Relaxed structures from a DFT study of interstitial Mo in InP (F-43m)

They can include metastable forms and reference structures, such as a clean host or a free molecule. Learned potentials proposed many of the starting structures, and made any amorphous part.

A periodic cell (In27MoP27, charge -4, net moment 2 μB), relaxed in DD-RSH-CAM with forces of up to 0.11 eV/Å left:
55
Lattice="-8.8286 0 8.8286 0 8.8286 8.8286 -8.8286 8.8286 0" pbc="T T T"
In -5.655 5.6 0.099
In -2.788 0.18 2.788
In -2.798 5.878 3.108
P -4.42 4.359 4.438
P -7.377 7.368 4.36
P -10.228 10.412 4.364
In -5.92 5.879 5.854
In -8.906 8.82 5.866
In -3.133 9.017 5.898
In -11.796 11.675 5.897
In -9.018 14.824 6.475
P -7.439 10.387 7.223
P -7.339 4.343 7.336
P -10.274 7.243 7.346
P -4.477 7.379 7.336
P -13.163 10.147 7.39
P -10.465 13.069 7.556
In -5.902 9.014 8.667
In -14.743 11.602 8.781
In -11.887 3.4 8.856
In -8.749 5.856 8.884
In -3.08 5.863 8.858
In -11.665 8.732 8.916
In -8.868 11.602 8.934
P -7.183 7.43 10.099
P -16.317 10.252 10.215
P -4.381 10.411 10.195
P -10.313 16.155 10.207
P -13.22 13.058 10.271
P -7.331 13.114 10.344
P -13.15 7.235 10.379
P -10.128 4.41 10.476
P -10.103 9.991 10.518
In -5.649 5.975 11.598
In -14.736 8.825 11.622
In -11.692 11.589 11.743
In -8.81 14.702 11.691
In -5.894 11.639 11.84
In -17.242 11.989 12.02
In -8.55 8.291 12.108
P -7.686 5.833 12.989
P -12.95 16.272 13.041
P -13.407 10.375 13.167
P -10.24 13.171 13.157
P -7.274 10.137 13.365
P -10.432 7.379 13.611
In -15.354 11.941 14.129
In -11.748 14.661 14.619
In -8.83 11.687 14.698
In -14.531 17.431 14.703
Mo -15.171 14.63 14.997
P -13.425 13.065 15.702
P -10.499 10.506 16.217
P -15.925 16.3 16.595
In -9 8.867 17.462

A periodic cell (In27MoP27, charge +6), relaxed in DD-RSH-CAM:
55
Lattice="-8.8286 0 8.8286 0 8.8286 8.8286 -8.8286 8.8286 0" pbc="T T T"
In -0.108 0.095 0.112
In -2.799 2.785 0.113
In -5.878 5.919 0.27
In -2.797 0.099 2.807
In -0.109 2.783 2.809
In -5.852 2.957 2.959
In -2.96 5.837 2.964
In -8.774 5.87 2.975
In -5.882 8.765 2.981
P -4.406 4.393 4.415
P -7.327 7.311 4.427
P -10.275 10.262 4.48
In -5.877 0.272 5.869
In -8.787 2.957 5.889
In -2.955 2.956 5.864
In -5.87 5.847 5.877
In -11.475 5.921 5.873
In -0.269 5.917 5.87
In -8.768 8.766 5.875
In -2.976 8.769 5.884
In -5.884 11.482 5.873
P -7.336 4.394 7.339
P -4.418 7.314 7.331
P -10.245 7.395 7.422
P -13.18 10.316 7.398
P -7.387 10.253 7.397
P -10.309 13.192 7.376
In -5.888 2.956 8.79
In -8.783 5.84 8.786
In -2.969 5.874 8.779
In -5.86 8.772 8.774
In -11.736 8.853 8.85
In -8.823 11.766 8.827
P -7.418 7.403 10.243
P -10.283 4.441 10.291
P -13.161 7.391 10.337
P -16.1 10.26 10.299
P -10.297 10.335 10.291
P -4.463 10.265 10.283
P -13.206 13.193 10.266
P -7.369 13.188 10.316
P -10.281 16.081 10.291
In -5.881 5.921 11.477
In -8.852 8.86 11.728
In -11.765 11.769 11.761
P -10.333 7.398 13.16
P -13.191 10.252 13.194
P -7.397 10.322 13.175
P -10.264 13.189 13.206
P -16.035 13.366 13.371
P -13.354 16.047 13.358
Mo -14.7 14.689 14.706
P -13.371 13.369 16.033
P -10.29 10.263 16.104
P -16.049 16.049 16.051

A periodic cell (In27MoP27, charge -3, net moment 1 μB), relaxed in DD-RSH-CAM with forces of up to 0.11 eV/Å left:
55
Lattice="-8.8286 0 8.8286 0 8.8286 8.8286 -8.8286 8.8286 0" pbc="T T T"
In -2.749 0.235 2.752
P -4.407 4.383 4.44
P -7.366 7.364 4.371
P -10.207 10.402 4.397
In -5.911 5.885 5.868
In -8.885 8.804 5.888
In -11.808 11.675 5.891
In -9.048 14.804 6.48
P -7.404 10.328 7.273
P -7.331 4.378 7.371
P -10.232 7.247 7.397
P -4.471 7.387 7.351
P -13.212 10.151 7.357
P -10.498 13.083 7.564
In -11.904 3.346 8.813
In -5.937 8.919 8.773
In -14.723 11.634 8.791
In -3.094 5.878 8.887
In -11.718 8.725 8.867
In -8.846 11.644 8.89
In -5.692 14.42 8.864
In -8.734 5.853 8.962
P -16.258 10.23 10.226
P -4.397 10.41 10.188
P -10.295 16.174 10.196
P -13.154 7.203 10.339
P -7.186 7.357 10.32
P -13.253 13.112 10.314
P -7.335 13.134 10.326
P -10.155 4.341 10.443
P -10.21 10.099 10.426
In -14.702 8.784 11.633
In -8.801 14.722 11.688
In -11.724 11.669 11.77
In -5.876 11.684 11.827
In -11.61 5.859 11.896
In -14.399 14.771 11.851
In -8.711 8.594 11.958
In -17.261 11.905 11.996
P -7.762 5.572 13.016
P -12.874 16.374 13.081
P -13.379 10.345 13.169
P -10.231 13.212 13.169
P -7.292 10.204 13.345
P -10.342 7.375 13.524
In -15.322 11.833 14.153
In -11.71 14.72 14.638
In -14.587 17.432 14.639
In -11.917 8.975 14.711
In -8.823 11.744 14.717
Mo -15.223 14.532 14.859
P -13.394 13.105 15.677
P -10.462 10.471 16.193
P -15.972 16.259 16.471
In -8.952 8.881 17.488

A periodic cell (In27MoP27, charge -1, net moment 1 μB), relaxed in DD-RSH-CAM:
55
Lattice="-8.8286 0 8.8286 0 8.8286 8.8286 -8.8286 8.8286 0" pbc="T T T"
In -3.079 3.119 0.051
In -0.389 0.333 0.418
In -3.115 0.151 3.086
In -0.076 3.138 3.076
P -4.407 4.417 4.407
P -7.353 7.331 4.394
P -10.308 10.35 4.478
In -5.874 5.873 5.882
In -8.82 8.809 5.866
In -11.791 11.811 5.955
P -7.336 4.364 7.349
P -10.292 7.297 7.301
P -13.283 10.183 7.263
P -7.311 10.271 7.314
P -10.183 13.289 7.297
P -4.375 7.325 7.359
In -8.801 5.875 8.802
In -11.795 8.782 8.775
In -5.868 8.797 8.815
In -14.737 11.631 8.771
In -8.785 11.778 8.79
In -11.66 14.714 8.795
P -13.081 13.04 10.104
P -13.298 7.301 10.207
P -10.193 10.172 10.216
P -7.311 13.297 10.203
P -10.331 4.497 10.311
P -7.29 7.283 10.292
P -4.493 10.362 10.29
P -16.239 10.462 10.482
P -10.509 16.21 10.52
In -14.504 14.539 11.489
In -14.742 8.782 11.686
In -11.67 11.643 11.693
In -8.802 14.715 11.692
In -11.797 5.98 11.793
In -8.757 8.765 11.805
In -5.962 11.814 11.79
P -13.115 10.114 13.139
P -10.123 13.064 13.134
P -13.166 15.957 13.126
P -15.932 13.214 13.173
P -10.191 7.279 13.3
P -7.255 10.184 13.292
Mo -14.532 14.55 14.542
In -11.524 14.598 14.51
In -14.597 11.526 14.565
In -11.661 8.767 14.75
In -8.76 11.634 14.749
In -17.359 14.905 14.918
In -14.886 17.341 14.897
P -13.238 13.239 15.964
P -10.454 10.445 16.251
P -16.625 16.646 16.623
In -14.924 14.921 17.391

A periodic cell (In27MoP27, charge +5, net moment 1 μB), relaxed in DD-RSH-CAM with forces of up to 0.11 eV/Å left:
55
Lattice="-8.8286 0 8.8286 0 8.8286 8.8286 -8.8286 8.8286 0" pbc="T T T"
In -0.118 0.125 0.114
In -2.858 2.865 0.09
In -5.901 5.911 0.266
In -2.823 0.123 2.83
In -0.091 2.845 2.855
In -5.876 2.963 2.983
In -8.793 5.883 2.98
In -2.971 5.868 2.981
In -5.89 8.783 2.979
P -4.418 4.41 4.428
P -7.342 7.331 4.43
P -10.287 10.289 4.489
In -5.888 0.245 5.888
In -8.794 2.968 5.893
In -2.974 2.966 5.885
In -11.526 5.913 5.866
In -5.883 5.873 5.887
In -0.242 5.918 5.9
In -8.791 8.782 5.884
In -2.976 8.788 5.893
In -5.882 11.504 5.883
P -7.346 4.413 7.349
P -4.422 7.333 7.346
P -10.273 7.39 7.409
P -13.201 10.321 7.402
P -7.392 10.253 7.398
P -10.317 13.198 7.391
In -5.891 2.967 8.795
In -8.796 5.866 8.797
In -2.972 5.885 8.793
In -5.874 8.789 8.793
In -11.755 8.852 8.85
In -8.826 11.764 8.836
P -10.295 4.465 10.307
P -13.187 7.394 10.339
P -7.408 7.402 10.261
P -16.116 10.291 10.311
P -10.301 10.32 10.296
P -4.476 10.295 10.293
P -13.21 13.199 10.265
P -7.385 13.191 10.341
P -10.295 16.112 10.303
In -5.876 5.913 11.508
In -8.848 8.858 11.746
In -11.77 11.765 11.761
P -10.324 7.399 13.194
P -13.2 10.252 13.2
P -7.4 10.322 13.202
P -10.274 13.196 13.21
P -16.063 13.333 13.345
P -13.352 16.075 13.341
Mo -14.71 14.68 14.714
P -10.313 10.299 16.122
P -13.363 13.324 16.083
P -16.067 16.072 16.097

A periodic cell (In27MoP27, charge +4), relaxed in DD-RSH-CAM:
55
Lattice="-8.8286 0 8.8286 0 8.8286 8.8286 -8.8286 8.8286 0" pbc="T T T"
In -2.915 2.955 0.041
In -0.081 0.137 0.073
In -5.916 5.912 0.24
In -2.864 0.132 2.859
In -0.046 2.939 2.894
In -5.869 2.946 2.982
In -8.808 5.901 2.958
In -2.96 5.858 2.971
In -5.903 8.801 2.957
P -4.421 4.411 4.429
P -7.348 7.34 4.422
P -10.28 10.314 4.456
In -5.89 0.155 5.887
In -2.973 2.948 5.876
In -8.797 2.95 5.902
In -11.536 5.909 5.854
In -5.883 5.884 5.887
In -0.222 5.912 5.913
In -8.811 8.8 5.868
In -2.953 8.803 5.908
In -5.882 11.524 5.882
P -7.346 4.415 7.347
P -4.417 7.341 7.351
P -10.267 7.379 7.399
P -13.219 10.296 7.384
P -7.386 10.251 7.394
P -10.331 13.193 7.389
In -5.899 2.953 8.796
In -8.806 5.857 8.81
In -2.956 5.901 8.811
In -11.759 8.837 8.84
In -5.862 8.801 8.816
In -8.83 11.76 8.833
P -10.301 4.451 10.303
P -13.196 7.38 10.335
P -7.398 7.385 10.271
P -16.144 10.316 10.318
P -10.301 10.304 10.296
P -4.451 10.318 10.285
P -13.211 13.197 10.264
P -7.384 13.187 10.341
P -10.295 16.164 10.299
In -5.861 5.912 11.543
In -8.844 8.843 11.756
In -11.765 11.763 11.763
P -10.324 7.384 13.205
P -13.202 10.251 13.207
P -7.385 10.297 13.22
P -10.259 13.192 13.209
P -13.295 16.033 13.312
P -16.061 13.301 13.365
Mo -14.71 14.678 14.716
P -13.356 13.312 16.067
P -16.116 16.031 16.14
P -10.324 10.326 16.151

A periodic cell (In27MoP27, charge +4, net moment 2 μB), relaxed in DD-RSH-CAM with forces of up to 0.12 eV/Å left:
55
Lattice="-8.8286 0 8.8286 0 8.8286 8.8286 -8.8286 8.8286 0" pbc="T T T"
In -0.096 0.107 0.096
In -2.876 2.889 0.069
In -5.896 5.895 0.228
In -2.845 0.104 2.846
In -0.069 2.868 2.876
In -5.879 2.96 2.974
In -8.798 5.88 2.971
In -2.969 5.867 2.975
In -5.886 8.793 2.974
P -4.42 4.407 4.428
P -7.347 7.339 4.424
P -10.287 10.291 4.472
In -5.886 0.217 5.888
In -8.8 2.962 5.89
In -2.968 2.961 5.887
In -11.544 5.893 5.875
In -5.883 5.879 5.888
In -0.227 5.902 5.895
In -8.795 8.792 5.887
In -2.974 8.802 5.89
In -5.88 11.56 5.887
P -7.346 4.408 7.35
P -4.418 7.341 7.35
P -10.262 7.38 7.401
P -13.205 10.315 7.398
P -7.385 10.266 7.387
P -10.325 13.202 7.389
In -5.887 2.963 8.803
In -8.798 5.867 8.803
In -2.968 5.882 8.801
In -11.756 8.831 8.844
In -5.878 8.801 8.796
In -8.833 11.759 8.836
P -10.294 4.452 10.307
P -13.199 7.381 10.339
P -7.396 7.391 10.26
P -16.131 10.293 10.314
P -10.3 10.298 10.298
P -4.46 10.3 10.289
P -13.211 13.204 10.272
P -7.384 13.198 10.334
P -10.295 16.127 10.302
In -5.878 5.901 11.543
In -8.845 8.837 11.754
In -11.763 11.76 11.762
P -10.337 7.391 13.203
P -13.211 10.266 13.21
P -7.393 10.315 13.206
P -10.267 13.199 13.212
P -16.11 13.325 13.318
P -13.31 16.097 13.319
Mo -14.714 14.709 14.713
P -10.312 10.302 16.138
P -13.316 13.313 16.11
P -16.111 16.097 16.119

A periodic cell (In27MoP27, charge +3, net moment 1 μB), relaxed in DD-RSH-CAM with forces of up to 0.16 eV/Å left:
55
Lattice="-8.8286 0 8.8286 0 8.8286 8.8286 -8.8286 8.8286 0" pbc="T T T"
In -2.921 2.95 0.031
In -0.073 0.107 0.075
In -5.905 5.889 0.208
In -2.873 0.102 2.862
In -0.038 2.938 2.901
In -5.88 2.946 2.979
In -8.812 5.886 2.964
In -2.96 5.867 2.972
In -5.892 8.802 2.962
P -4.421 4.408 4.429
P -7.352 7.341 4.421
P -10.283 10.305 4.449
In -5.887 0.158 5.886
In -2.964 2.948 5.879
In -8.804 2.95 5.897
In -11.569 5.899 5.863
In -5.883 5.887 5.887
In -0.193 5.902 5.909
In -8.812 8.804 5.877
In -2.953 8.806 5.898
In -5.885 11.567 5.884
P -7.345 4.411 7.348
P -4.412 7.342 7.354
P -10.269 7.374 7.392
P -13.214 10.298 7.382
P -7.382 10.256 7.388
P -10.327 13.195 7.384
In -5.886 2.951 8.798
In -8.805 5.867 8.808
In -2.953 5.886 8.808
In -11.761 8.827 8.84
In -5.872 8.801 8.812
In -8.829 11.758 8.833
P -10.301 4.45 10.3
P -13.207 7.372 10.333
P -7.387 7.376 10.274
P -16.142 10.31 10.317
P -10.301 10.296 10.298
P -4.452 10.313 10.285
P -13.209 13.2 10.264
P -7.384 13.192 10.343
P -10.295 16.149 10.3
In -5.866 5.892 11.573
In -8.841 8.833 11.757
In -11.766 11.76 11.766
P -10.322 7.378 13.213
P -13.208 10.257 13.216
P -7.386 10.298 13.223
P -10.264 13.195 13.218
P -16.092 13.29 13.333
P -13.263 16.095 13.28
Mo -14.719 14.747 14.709
P -13.335 13.305 16.095
P -10.317 10.314 16.156
P -16.147 16.093 16.169
